Simulation summary

According to PET-OMat-S (machine-learned potential), tetragonal RhCuAl3 (space group I4mm, No. 107) (remark: without LO-TO splitting) has a highest zone-center phonon of 385 cm⁻¹.
According to GGA-PBEsol, hexagonal CrTi3C2N2 (space group P-6m2, No. 187) has a formation energy of -0.68 eV per atom.
At the GFN1-xTB (tight binding) level, Pb3MgSe4 (space group R-3m) (-1.5% uniaxial strain along [1-100]) shows an energy relative to the unstrained cell of 1.050 meV/atom and a uniaxial stress, positive in tension of -0.921 GPa.
At the HSE level, cubic PdAgZnGa (space group F-43m, No. 216) shows a bulk modulus of 120 GPa.
According to PBEsol+U, tetragonal NiTaF6 (space group I4/mmm, No. 139) has a volume of 17.6 Å³ per atom.
According to PBEsol+DMFT, orthorhombic CoNiFe6 (space group Cmmm, No. 65) (under +4.5% shear between [010] and [100]) has a largest lasting moment of a d shell in the paramagnet of 2.068 μB and a largest instantaneous moment of a d shell of 2.495 μB.
At the r²SCAN level, rhombohedral Y7LuC3N (space group R3m, No. 160) shows a volume of 22.2 Å³ per atom.
According to SevenNet-l3i5 (machine-learned potential), Sr2AsF (space group R-3m) has a formation energy of -2.02 eV per atom.
At the EAM (force field) level, tetragonal Fe5Co2Ni (space group I4/mmm, No. 139) shows a lowest optical phonon at the zone centre (negative if imaginary) of 78.47 cm⁻¹.
At the PBEsol+DMFT level, hexagonal Mn4GaAlN2 (space group P-6m2, No. 187) shows a theoretical band gap of 0.00 eV.
According to r²SCAN, hexagonal Pt5Au (space group P-62m, No. 189) (using the Pt5Cu cell parameters) has a density of states within about 0.2 eV of the Fermi level of 1.552 states/eV per atom, a shear modulus (Hill average) of 50.73 GPa, a Young's modulus (Hill average) of 144.7 GPa, an elastic constant C11 of 411.7 GPa, an elastic constant C12 of 329.5 GPa and an elastic constant C13 of 253.6 GPa.
According to DFT-LDA, triclinic C20H10N2 (space group P-1, No. 2) (at 4.5 gigapascals) has a hole mass (harmonic mean over directions) of 2.221 m_e.
According to MACE-MPA-0 (machine-learned potential), tetragonal Rh2Pd2SbAs (space group P4mm, No. 99) (+1% uniaxial strain parallel to [110]) has a volume of 17.1 Å³ per atom.
According to GGA-PBEsol, La2Rh2PdGe3 (space group Amm2) has a volume of 19.7 Å³ per atom.
According to HSE06+BSE, triclinic C8H14O4 (space group P1, No. 1) has a binding energy of the lowest direct exciton of 4.088 eV, an energy of the lowest bright exciton of 5.891 eV and a refractive index at 589 nm with excitons of 1.648.
According to optB86b-vdW, tetragonal USn (space group I41/amd, No. 141) has a theoretical band gap of 0.00 eV.
According to r²SCAN, orthorhombic phosphorus trioxide (space group Cmc21, No. 36) has a volume of 15.6 Å³ per atom. Experiment gives P2O3 (P21/m) a volume of 16.60 Å³/atom (diffraction).
According to GGA-PBEsol, monoclinic NbMoCr2C2 (space group Pm, No. 6) has a volume of 11.3 Å³ per atom.
According to r²SCAN, orthorhombic AgCNSe (space group Pnnm, No. 58) (+1.2% (010) biaxial strain) has a volume of 22.7 Å³ per atom.
According to BLYP, CaPt4In2Sn (space group R-3m) (remark: doubtful: it includes the strain energy of another functional's geometry) has a formation energy of -0.43 eV per atom.
According to DFT-LDA, rhombohedral Ca4MgIn3 (space group R-3m, No. 166) has a density of states within about 0.2 eV of the Fermi level of 0.483 states/eV per atom.
According to PET-MAD-S 1.6 (machine-learned potential), tetragonal Mg2Sc2Nb (space group I4/mmm, No. 139) has a volume of 22.2 Å³ per atom.
According to r²SCAN, orthorhombic lanthanum oxide (space group Pnma, No. 62) (+0.5% (100) biaxial strain) has an electron effective mass of 0.83 electron masses.
According to PET-OMat-S (machine-learned potential), Na3GaI4 (space group I4/mmm) (-3% uniaxial strain along [110]) has an energy relative to the unstrained cell of 1.895 meV/atom and a uniaxial stress, positive in tension of -0.568 GPa.
According to GGA-PBEsol, Cr2Hf2C3 (space group R3m) (-1% biaxial strain in the (10-10) plane) has an energy relative to the unstrained cell of 2.944 meV/atom and a mean in-plane stress, positive in tension of -4.176 GPa.
At the GGA-PBEsol level, tetragonal Pb2PtO2F2 (space group I4/mmm, No. 139) shows a volume of 15.5 Å³ per atom.
According to GGA-PBEsol, tetragonal La2IrO5 (space group I4/m, No. 87) (at 2.5 gigapascals) has a density of states within about 0.4 eV of the Fermi level of 0.560 states/eV per atom.
According to HSE12s, hexagonal Mn3As (space group P6322, No. 182) (remark: not the ground state) has a theoretical band gap of 0.00 eV.
At the GGA-PBEsol level, Sc4Sb3Se (space group Cmmm) (+1% biaxial strain in the (001) plane) shows a volume of 23.6 Å³ per atom.
According to GGA-PBEsol, tetragonal V7Ge (space group I4/mmm, No. 139) has a volume of 13.1 Å³ per atom.
According to GGA-PBEsol, rhombohedral Pt3Te2 (space group R32, No. 155) has a density of states within about 0.2 eV of the Fermi level of 0.311 states/eV per atom, a shear modulus (Hill average) of 38.77 GPa, a Young's modulus (Hill average) of 105.3 GPa, an elastic constant C11 of 190.5 GPa, an elastic constant C12 of 116.3 GPa and an elastic constant C13 of 77.84 GPa.
According to optB88-vdW, monoclinic CaO6Br2 (space group C2/c, No. 15) has a theoretical smallest direct gap of 3.989 eV.